Calculated properties

When potassium perrhenate (KReO₄) (space group I4₁/a) is calculated with r2SCAN+rVV10, the average volume per atom is 16 Å3/atom. Experimentally, it has a volume of 16.92 Å³/atom (diffraction).
When Mn₁₁Sn₈ (space group Pnma) is calculated with DFT (r2SCAN), the ΔHf is 0.0 eV/atom.
We ran DFT (r2SCAN) on an isolated Sn impurity in TaNb₃C₄ (space group Cmmm) and found that its Sn solution energy E_sol is 4.16 eV, its enthalpy of dissolution per Sn atom at saturation is 4.16 eV and its Sn impurity relaxation volume Ω_rel is 3.9 Å3.
When the (021) surface of C49 TiSi2 (space group Cmcm) is calculated with DFT (r2SCAN), the specific surface energy is 1.6 J/m².
When LuAg₂Cd(3 3 1) (space group Fm3̄m) is calculated with DFT (r2SCAN), the work function is 3.9 eV.
When Sc2O3 (space group R-3c) is calculated with hybrid DFT (HSE06), the computed lowest direct bandgap is 6.18 eV. In the lab, Sc2O3 (Ia-3) shows a band gap of 6.0 eV (approximate).
When magnesium metagermanate ilmenite (face: (1 0 4)) is calculated with a search for surface states (r2SCAN), the computed total in-gap energy width of surface states is 1.31 eV, the computed in-gap extent of occupied surface states above the bulk VBM is 1.02 eV and the computed extent of unoccupied surface states into the band gap is 0.29 eV.
We ran the study of adsorption in HSE06 (starting from r2SCAN's structures) on the (101) surface of Nd3MoO7 (space group P212121) and found that its E_ads of CO (HSE06) is -1.20 eV.
We ran optB86b-vdW on the (001) surface of ZrTiSe4 (space group P2/m) and found that its work function is 5.6 eV.
We ran DFT (PBEsol) on CaNi₅Si₃ (space group Pnma) and found that its net spin moment is 0.0 Bohr magnetons per atom.
We ran the study of doping limits (r2SCAN+rVV10, against HSE06's band edges) on Hg₂CdTe₂S (space group Cmc2₁) and found that its n-type doping limit below the conduction band minimum is -0.50 eV and its p-type doping limit above the VBM is -0.07 eV.
When ScGaO₃ (space group C2/m) is calculated with hybrid DFT (HSE06), the electron Fermi-surface complexity factor calculated with the HSE06 hybrid functional is 1, the HSE06 electron effective mass along the lightest direction is 0.39 m_0, the HSE06 conduction-band effective mass in the heavy-mass direction is 0.55 m_0, the minimum vertical separation between the two lowest conduction bands near the CBM (HSE06) is 0.68 eV, the assured electron Fermi-surface complexity factor Nv*K* at the HSE06 level is 1 and the assured electron density-of-states effective mass (HSE06) is 0.45 m_0.